DFT results

When NiSr₂BaO₄ (C2/c, #15) is calculated with r2SCAN+rVV10, the E_form is -2.47 eV atom⁻¹.
We ran DFT (LDA) on InNi₂Zn (P4/mmm, #123) and found that its E_form is -0.19 eV atom⁻¹.
Experimentally, AuAl (phase not stated) has a formation enthalpy of -77.4 kJ/mol (assumed ordered). When AuAl (P213) is calculated with SevenNet-l3i5 (machine-learned potential), the E_form is -0.38 eV atom⁻¹.
We ran r2SCAN+D3(BJ)-ATM on TaLiSe₃ (R3c, #161) and found that its E_form is -0.93 eV atom⁻¹.
When ZnBeS₂ (Pmc2₁, #26) is calculated with DFT-HSE06, the E_form is -1.06 eV atom⁻¹.
We ran DFT (LDA) on RbCO₃ (R3̄c, #167) (remark: doubtful: it includes the strain energy of another functional's geometry) and found that its E_form is -1.55 eV atom⁻¹.
We ran mBEEF on ReNi2 (Cmcm) and found that its E_form is -0.01 eV atom⁻¹.
When VTa₅CN₅ (P3m1, #156) is calculated with DFT-HSE06, the E_form is -1.09 eV atom⁻¹.
When BaKSeCl (P4/mmm, #123) is calculated with DFT-PBEsol, the E_form is -1.98 eV atom⁻¹.
When In₃CuN₂S₂ (P4̄m2, #115) is calculated with MACE-MPA-0 (machine-learned potential), the E_form is -0.16 eV atom⁻¹.
When TiMoSi2 (Immm) is calculated with DFT-r2SCAN, the E_form is -0.34 eV atom⁻¹.
We ran rMS-RPBEl on Al₂AsSb (P4/nmm, #129) and found that its E_form is 0.03 eV atom⁻¹.
When CsVN2 (Fd-3m) is calculated with DFT-r2SCAN, the E_form is -0.97 eV atom⁻¹.
When PdRuLa₂ (P4/mmm, #123) is calculated with DFT-r2SCAN, the E_form is -0.49 eV atom⁻¹.
We ran rVV10 on Zr₂TiHfS₆Se₂ (Cm, #8) and found that its E_form is -1.53 eV atom⁻¹.
When P₂Te₃ (C2/m, #12) is calculated with DFT (LDA) (remark: doubtful: it includes the strain energy of another functional's geometry), the E_form is 0.12 eV atom⁻¹.
When ZnIn4P4S (R3m) is calculated with MS1 (remark: doubtful: it includes the strain energy of another functional's geometry), the E_form is -0.31 eV atom⁻¹.
Measurements on WSe2 (P63/mmc) find a formation enthalpy of -190 kJ/mol (at 298 K). When Td-WSe₂ is calculated with r2SCAN+D3(BJ)-ATM, the E_form is -0.53 eV atom⁻¹.
We ran PET-OMAD-S (machine-learned potential) on Y₄La (I4/m, #87) and found that its E_form is 0.09 eV atom⁻¹.
We ran rev-vdW-DF2 on NbMo (Imma) (remark: doubtful: it includes the strain energy of another functional's geometry) and found that its E_form is -0.12 eV atom⁻¹.
When Sn₂CoAuPd (P3m1, #156) is calculated with DFT-PBEsol, the E_form is -0.20 eV atom⁻¹.
When In₂PdMg₆ (P6̄2m, #189) is calculated with MS1, the E_form is -0.31 eV atom⁻¹.
We ran revTPSS on HgPbS₂ (P3̄m1, #164) (remark: doubtful: it includes the strain energy of another functional's geometry) and found that its E_form is -0.21 eV atom⁻¹.
When ZrV2B2 (I4/mmm) is calculated with DFT-PBEsol, the E_form is -0.67 eV atom⁻¹.